First-principles data

Ca$_2$SO (space group P4/mmm) by r²SCAN -> E$_{form}$ -2.56 eV/atom
IrCu$_5$ (space group R$\bar{3}$m) by GGA-PBE -> DOS within ~0.2 eV of E$_F$ 0.629 states/eV per atom
CaAgScN$_2$ (space group R3m), with the lattice vectors of CaTlScN$_2$ by GGA-PBEsol -> DOS within ~0.2 eV of E$_F$ 0.626 states/eV per atom
K$_2$WCuF$_6$ (space group Fm$\bar{3}$m) by GGA-PBE (remark: doubtful) -> cell volume per atom 15.9 A^3/atom
hcp Ru (space group P63/mmc) by LDA (remark: without LO-TO splitting) -> ω$_{max}$(Γ) 277 1/cm
ordered Sn$_{0.25}$Ge$_{0.75}$Se (space group Pm) by GLLB-SC -> hole effective mass (harmonic mean over directions) 0.379 m0
Mg$_3$Al$_5$ (space group P2/m) by optB88-vdW -> calculated bandgap energy 0.00 eV
Co$_3$NiFe$_4$ (space group Im$\bar{3}$m) by GGA-PBE -> DOS within ~0.2 eV of E$_F$ 1.047 states/eV per atom, spin polarization near E$_F$ -70.72 %, maximum local spin moment 2.777 μB
YScFe$_4$ (space group F$\bar{4}$3m) by GGA-PBEsol -> length of lattice vector a 6.987 angstrom, mass density 6.955 g/cm3, nearest-neighbor distance averaged over all atoms 2.606 angstrom, minimum first-shell distance around Fe 2.461 angstrom, first-shell Fe bond distance (max.) 2.480 angstrom
MoB$_2$ (space group P6$_3$/mmc), (11$\bar{2}$0)-plane biaxial strain: +4.5% by GGA-PBE -> DOS within ~0.2 eV of E$_F$ 0.253 states/eV per atom, strain energy E$_s$ 77.28 meV atom⁻¹, average in-plane normal stress (+ tensile, − compressive) 27.04 GPa
SrMgFeH$_6$ (space group F$\bar{4}$3m) by GGA-PBEsol -> lowest optical-branch frequency at the BZ center (negative for an imaginary mode) 134.8 1/cm, ⟨ε$_∞$⟩ 5.448, mean long-wavelength refractive index 2.334, birefringence (n$_e$ − n$_o$) 0.000
Ta$_2$Ti$_2$CN$_3$ (space group Cm) by GGA-PBEsol -> mean bond length between the Ti site and its 4 nearest neighbours 2.067 angstrom
PbAs$_2$S$_4$ (space group Pnma), -1.5% strain applied along the [001] axis by GGA-PBE -> first-shell As bond distance (max.) 2.755 angstrom, average transverse strain 0.395 %
PdNi (space group R$\bar{3}$m) by LAK -> magnetization M 0.59 μB/atom
wurtzite AlN (space group P6$_3$mc), (11$\bar{2}$0)-plane biaxial strain: -3% by rSCAN -> cell volume per atom 9.9 A^3/atom [lab value: unstrained AlN (P63mc): volume = 10.43 Å³/atom (diffraction)]
Ni (space group Fm$\bar{3}$m), starting from orthorhombic Fmmm by MACE-MPA-0 (machine-learned potential) -> Voigt-Reuss-Hill Poisson ratio ν$_{VRH}$ 0.308, v$_L$ (polycrystal) 6.195 km s⁻¹, polycrystalline transverse sound velocity 3.261 km s⁻¹, Debye temperature (elastic) 489.3 K [lab value: Poisson's ratio = 0.312 (polycrystal, 293 K, soft), longitudinal speed of sound = 5814 m/s (polycrystal, hard), transverse speed of sound = 3.15 km/s (298 K, isotropic average from elastic moduli), Debye temperature = 450 K (face-centered cubic, calorimetric, low-temperature specific heat)]
Y3Sc2AlN6 (space group P3m1), +2.4% uniaxial strain along [11-20], other dimensions held by GGA-PBE (remark: doubtful: the gap is so narrow that the bands may be inverted) -> conduction-band effective mass 0.26 m0
ordered Sn$_{0.5}$Ge$_{0.5}$ (space group I$\bar{4}$m2) by GGA-PBEsol -> cell volume per atom 22.6 A^3/atom
α-Ga$_4$GeO$_8$ (space group C2/m), (010)-plane biaxial strain: +2% by PBE0@PBE -> calculated direct band gap 4.593 eV
CoPd (space group P$\bar{6}$m2), +0.75% strain applied along the [0001] axis by MACE-MPA-0 (machine-learned potential) -> lowest optical-branch frequency at the BZ center (negative for an imaginary mode) 121.7 1/cm
ordered Ga$_{0.75}$Al$_{0.25}$P$_{0.5}$As$_{0.5}$ (space group Amm2), +2.4% strain applied along the [010] axis by HSE06@PBE -> calculated direct band gap 1.632 eV
ordered Ge$_{0.75}$Si$_{0.25}$O$_2$ (space group Immm) by GGA-PBE -> hole effective mass (harmonic mean over directions) 1.339 m0
ordered ScIn$_{0.5}$Ga$_{0.5}$O$_3$ (space group Cm), -0.75% strain applied along the [010] axis by GGA-PBE -> conduction-band effective mass 0.46 m0
Ge3Si5 (space group Amm2) by SevenNet-0 (machine-learned potential) (remark: without LO-TO splitting) -> ω$_{max}$(Γ) 380 1/cm